Computed values

* Sn4GeSeTe4 in R3m, (11-20) surface, 6.5 Å film: DFT (PBEsol) calculated smallest direct gap 0.446 eV
* MgZnPI in P3m1: DFT (PBE) calculated smallest direct gap 0.874 eV
* orthorhombic GeSe, two-dimensional (2D) nanosheet, number of layers: 2: DFT-LDA calculated smallest direct gap 0.657 eV [experimental value: GeSe (Pnma): smallest direct gap 1.52 eV (nanostructure, 4 layers, diffuse reflectance)]
* tetragonal SrCaPCl in P4/mmm, No. 123, (110)-oriented surface, 12.1 Å thick: HSE06 hybrid DFT calculated smallest direct gap 1.507 eV
* rock-salt MgO, (110)-oriented surface, 6.0 Å thick: DFT-LDA calculated smallest direct gap 1.955 eV [experimental value: bulk MgO (rocksalt, Fm-3m): band gap 7.5 eV (approximate value)]
* trigonal ordered Mg0.5Cd0.5Te in P3m1, No. 156, (11-20)-oriented surface, 4.6 Å thick: HSE06@PBE calculated smallest direct gap 3.249 eV
* tetragonal NaC in I4_1/acd, No. 142, (110)-oriented surface, 11.9 Å thick: HSE06@PBE calculated smallest direct gap 4.418 eV
* trigonal ordered CdSe0.5Te0.5 in P3m1, No. 156, (11-20)-oriented surface, 4.4 Å thick: HSEsol calculated smallest direct gap 3.042 eV
* trigonal Pd3P2S8 in P-3m1, No. 164, two-dimensional (2D) nanosheet, number of layers: 2: DFT-LDA calculated smallest direct gap 1.565 eV
* rutile GeO2 in P42/mnm, (100) surface, 4.5 Å film: HSE06 hybrid DFT calculated smallest direct gap 4.305 eV [experimental value: bulk GeO2 (rutile, P42/mnm): band gap 4.68 eV]
* rhombohedral AgGaNBr in R3m, No. 160, (11-20)-oriented surface, 5.0 Å thick: HSE06 hybrid DFT calculated smallest direct gap 1.805 eV
* Li2CaGeO4 in I-42m, (100) surface, 12.8 Å film: HSE06@PBE calculated smallest direct gap 5.337 eV
* orthorhombic ordered In0.2Ga0.8As in Imm2, No. 44, (100)-oriented surface, 4.1 Å thick: DFT (PBE) calculated smallest direct gap 1.646 eV [experimental value: In0.2Ga0.8As (alloy, F-43m): band gap 1.13 eV (film, 300 K, direct; epitaxial single crystal on (100) GaAs, n = 1e17-1e18 cm-3, electroreflectance)]
* zinc-blende InP in F-43m, No. 216, (110)-oriented surface, 10.5 Å thick: SCAN calculated smallest direct gap 1.315 eV [experimental value: bulk InP (F-43m): band gap 1.35 eV (300 K)]
* hexagonal ordered Mg0.5Zn0.5O in P-6m2, No. 187: HSE06@PBE calculated smallest direct gap 3.685 eV [experimental value: Mg0.5Zn0.5O (alloy, P63mc): band gap 4.5 eV (film)]
* trigonal InAl2P2As in P3m1, No. 156, (11-20)-oriented surface, 8.0 Å thick: HSE06@PBE calculated smallest direct gap 2.225 eV
* hexagonal BN in P-6m2, No. 187: HSE06 hybrid DFT calculated smallest direct gap 5.850 eV [experimental value: BN (hexagonal (h-BN), P63/mmc): smallest direct gap 6.45 eV (film, doped, 300 K, photocurrent excitation spectroscopy)]
* rhombohedral Sb2Se2Te in R3m, No. 160, two-dimensional (2D) nanosheet, number of layers: 2: HSE03 calculated smallest direct gap 0.537 eV
* rhombohedral ordered Hg0.5Mg0.5Te in R3m, No. 160: HSE06@PBE calculated smallest direct gap 0.946 eV
* orthorhombic ordered Ge0.5Si0.5O2 in Cmmm, No. 65: HSE06@PBE calculated smallest direct gap 4.900 eV
* SnGeSSe in P21/m: HSE06@PBE calculated smallest direct gap 1.437 eV
* scrutinyite-type SnO2, (001)-oriented surface, 7.9 Å thick: HSE06@PBE calculated smallest direct gap 2.113 eV [experimental value: SnO2 (Pbcn): band gap 3.74 eV (film, optical transmission)]
* monoclinic In2Al2BAs5 in Cm, No. 8, (010)-oriented surface, 4.0 Å thick: HSE06@PBE calculated smallest direct gap 2.212 eV
* SrH2, (001) film, about 14 Å thick, with F for the outermost H: DFT (PBEsol) calculated smallest direct gap 2.985 eV
* trigonal InAl2As3 in P3m1, No. 156, (11-20)-oriented surface, 4.2 Å thick: DFT (PBE) calculated smallest direct gap 1.917 eV
* cubic BaCl2 in Fm-3m, (110) surface, 10.3 Å film: DFT (PBE) calculated smallest direct gap 4.780 eV
* orthorhombic Ga2AlP3 in Imm2, No. 44, (100)-oriented surface, 5.8 Å thick: HSE06@PBE calculated smallest direct gap 1.435 eV
* ZrO2 in P42/nmc, (101) surface, 11.8 Å film: HSE06@PBE calculated smallest direct gap 5.837 eV [experimental value: ZrO2 (tetragonal, P42/nmc): smallest direct gap 5.87 eV (film, nanostructure, 5 nm layers in Al2O3 nanolaminate, Al2O3 absorption subtracted, optical transmission and reflection)]
* cubic GaSb, (110)-oriented surface, 4.3 Å thick: PBE0@PBE calculated smallest direct gap 2.607 eV [experimental value: bulk GaSb (sphalerite, F-43m): band gap 0.72 eV]
* 4H-Ge in P6_3/mmc, No. 194, (0001)-oriented surface, 20.0 Å layer with hydrogen surface passivation: HSE06 hybrid DFT calculated smallest direct gap 0.629 eV
* monoclinic ordered GeS0.2Te0.8 in Cm, No. 8: HSE06@PBE calculated smallest direct gap 0.931 eV
* orthorhombic ordered Sb2Se2.5S0.5 in Pmn2_1, No. 31: PBE+D3(BJ) calculated smallest direct gap 0.836 eV